When the (101) surface of scheelite-type LuVO4 (I41/a) (4.5 Å film) is calculated with HSE12s, the computed direct gap E_g,dir is 5.640 eV. As measured, bulk LuVO4 (I41/amd) has a band gap of 3.79 eV (normal-incidence reflectance maximum).

We ran SCAN+rVV10 on Hf2TaSe6 (R-3) and found that its average DOS within approximately ±0.4 eV of the Fermi level is 0.372 states/eV per atom.

When ScMnFe4 (F-43m, no. 216) is calculated with PBEsol+DMFT, the long-time d-shell moment in the paramagnet (maximum over sites) is 3.715 μ_B and the maximum short-time (τ = 0) d-shell moment is 3.839 μ_B.

We ran HSE03 on a Fe-for-Nb substitution (12-fold site) in Nb3B2 (P4/mbm, no. 127) (1 of 18 replaced) and found that its average DOS within approximately ±0.4 eV of the Fermi level is 0.273 states/eV per atom, its near-E_F spin polarization is 2.78 %, its total magnetic moment per cell is 2.804 μ_B and its maximum spin magnetic moment on a single atom is 3.115 μ_B.

We ran rev-vdW-DF2 on ZrSnSe3Te (Cc) and found that its average distance from Zr to its 6 nearest neighbors is 2.750 Å and its average distance from Sn to its 6 nearest neighbors is 2.840 Å.

We ran WC on BaLiBiTe3 (P21/m, no. 11) (remark: doubtful: it includes the strain energy of another functional's geometry) and found that its enthalpy of formation is -0.97 eV per atom.

We ran LDA on the (110) surface of Ti2V2Ir (I4/mmm) (8.6 Å film) and found that its average DOS within approximately ±0.2 eV of the Fermi level is 1.035 states/eV per atom.

When a freestanding sheet of CaFAt (P4/nmm, no. 129) (1L) is calculated with rVV10, the ionization energy is 5.82 eV.

We ran r²SCAN on a neutral C interstitial in Ba2ScPbO6 (Fm-3m) (30-atom cell) and found that its largest host-atom relaxation distance is 1.000 Å.

We ran HSE06 on a Ti5Ga3(101) slab (I4/mcm, no. 140) (4.4 Å slab) and found that its average DOS within approximately ±0.2 eV of the Fermi level is 0.293 states/eV per atom, its near-E_F spin polarization is 22.51 % and its maximum spin magnetic moment on a single atom is 1.370 μ_B.

We ran PBEsol on a Zr4Zn2S(100) slab (C2/m, no. 12) (4.4 Å slab) and found that its E_surf is 1.88 J m⁻².

We ran rev-vdW-DF2 on neutral antisite Pd on the Ca sublattice (16-fold site) in Ca3Pd7Ag2 (C2/m, no. 12) (periodic cell with 36 atoms) and found that its average DOS within approximately ±0.4 eV of the Fermi level is 0.536 states/eV per atom.

We ran HISS+SOC on a (100) film of KLiS (about 13 Å thick, with Na for the outermost K) and found that its computed band gap is 4.01 eV.

We ran r2SCAN+rVV10 on a Br-for-Cl substitution (3-fold site) in NaAgCl6 (P-1, no. 2) (1 of 24 replaced) and found that its computed width of the largest electronic gap close to E_F is 1.937 eV and its computed highest occupied to lowest unoccupied eigenvalue gap is 0.966 eV.

We ran LDA on a Ge-for-Al substitution in CdAl2Te4 (P-42m, no. 111) (1 of 8 replaced) (remark: doubtful) and found that its total magnetic moment per cell is 0.489 μ_B and its maximum spin magnetic moment on a single atom is 0.093 μ_B.

When the (110) surface of VN (I41md) (7.5 Å film) is calculated with MVS, the ionization energy is 3.03 eV.

We ran GAM on La substituting for Ca in Ca2Pt3CuGa4 (P-4m2) (1 in 8) and found that its average DOS within approximately ±0.4 eV of the Fermi level is 0.504 states/eV per atom.

When Hf6Zr2C4N (C2/m, no. 12) is calculated with HISS, the mixing energy relative to Hf8C4N and Zr8C4N in the R-3m structure is -1.739 meV atom⁻¹.

When a Nb6Mn7(10-11) slab (R-3m, no. 166) (12.4 Å slab) is calculated with r²SCAN (remark: doubtful), the average DOS within approximately ±0.2 eV of the Fermi level is 0.926 states/eV per atom, the near-E_F spin polarization is -3.06 % and the maximum spin magnetic moment on a single atom is 3.985 μ_B.

When Sr2CdTeO6 (C2/m, no. 12) is calculated with HSEsol, the computed band gap is 3.39 eV. Experiment gives Sr2CdTeO6 (P21/c) a band gap of 3.8 eV (powder, diffuse reflectance).

When RuRh2Pt (I4/mmm, no. 139) is calculated with OFR2, the average DOS within approximately ±0.2 eV of the Fermi level is 1.135 states/eV per atom and the Fermi-surface average of v_F is 4.641 10⁵ m/s.

When WSeTe (Pmmn) is calculated with HISS, the computed direct gap E_g,dir is 1.380 eV.

We ran PBEsol on MgRuCoSi (F-43m, no. 216) and found that its cell volume per atom is 12.2 Å³ per atom.

When Fe2PtPdNi2 (P4/mmm) is calculated with LDA (remark: doubtful: it includes the strain energy of another functional's geometry), the enthalpy of formation is 0.03 eV per atom.